First-principles data

[HSEsol] zircon-type ScVO4 in I4_1/amd: theoretical minimum direct band gap = 4.063 eV [experiment: optical gap = 3.49 eV (77 K, lowest band of the luminescence excitation spectrum)]
[r2SCANh] orthorhombic GeS, -1.6% uniaxial strain along [001]: theoretical minimum direct band gap = 1.801 eV [experiment: unstrained GeS (Pnma): smallest direct gap = 1.7 eV (single crystal, 20 K, photoreflectance)]
[HSE06] BeTe (beryllium telluride) in P4_2/mnm, +1% uniaxial strain along [110]: theoretical minimum direct band gap = 2.940 eV [experiment: unstrained BeTe (F-43m): smallest direct gap = 4.1 eV (298 K)]
[DD-r2SCANH] Sc4Si3GeO14 in Pm: theoretical minimum direct band gap = 7.990 eV
[HSE06] Al5As2Sb3 in I-4m2: theoretical minimum direct band gap = 1.419 eV
[r²SCAN] Mo3WO12 (molybdenum tungsten oxide) in P1, +1.5% biaxial strain in the (001) plane: theoretical minimum direct band gap = 1.892 eV
[HSE06] CaF2 (calcium fluoride) in P4_2/mnm: theoretical minimum direct band gap = 9.029 eV [experiment: CaF2 (fluorite, Fm-3m): smallest direct gap = 11.7 eV (single crystal, Γ15-Γ1 interband transition, above exciton peak, reflection spectra)]
[PBEsol] MoN2 in Fd-3m: theoretical minimum direct band gap = 0.215 eV
[AK13] zinc-blende AlAs in F-43m, +1.5% uniaxial strain along [110]: theoretical minimum direct band gap = 3.276 eV [experiment: unstrained AlAs (zincblende, F-43m): smallest direct gap = 3.03 eV (300 K, excitonic gap, high impurity content, photoluminescence)]
[r2SCAN+D3(BJ)-ATM] Ca2ZnO3 (calcium zinc oxide) in Pnma: theoretical minimum direct band gap = 3.760 eV
[LDA] Tl2BaCd2O4 (thallium barium cadmium oxide) in C2/m: theoretical minimum direct band gap = 1.077 eV
[SOGGA11-X] CdAlAsS in R3m: theoretical minimum direct band gap = 3.878 eV
[HSE06] ZnO (zinc oxide) in P6_3mc, -1% biaxial strain in the (11-20) plane: theoretical minimum direct band gap = 2.406 eV, strain energy per atom = 1.481 meV atom⁻¹, mean in-plane stress σ_∥ (positive = tensile) = -1.959 GPa [experiment: unstrained ZnO (hexagonal, P63mc): band gap = 3.3 eV]
[HSE06] CdSn2I6 (cadmium tin iodide) in C2/m, -0.5% uniaxial strain along [100]: theoretical minimum direct band gap = 2.553 eV
[HSEsol+SOC] CaHOBr in P6_3mc: theoretical minimum direct band gap = 5.530 eV
[HSE06] MgAs2S6 in C2/m (remark: doubtful: the k-points may have missed a band edge, or a crossing of bands): theoretical minimum direct band gap = 0.155 eV
[HSEsol] TiRuAl2 intermetallic in F-43m: theoretical minimum direct band gap = 0.854 eV
[GFN1-xTB (tight binding)] Ag2HgBr2I2 in P1, -0.75% biaxial strain in the (010) plane: theoretical minimum direct band gap = 3.111 eV
[r2SCANh] wurtzite ZnSe: theoretical minimum direct band gap = 2.530 eV [experiment: band gap = 2.8 eV (wurtzite, 0 K, direct)]
[HSE06] RbInO2 (rubidium indium oxide) in R3m: theoretical minimum direct band gap = 3.759 eV
[HISS] MgZnSSe in R3m: theoretical minimum direct band gap = 3.179 eV
[SOGGA] chalcopyrite CuInTe2 (remark: doubtful: the gap is so narrow that the bands may be crossed or inverted): theoretical minimum direct band gap = 0.106 eV [experiment: band gap = 0.95 eV]
[HSE06] Li2BaTe2 (lithium barium telluride) in P-3m1: theoretical minimum direct band gap = 3.350 eV
[HSE06] InGa2Al2P5 (indium gallium aluminum phosphide) in Cm: theoretical minimum direct band gap = 2.183 eV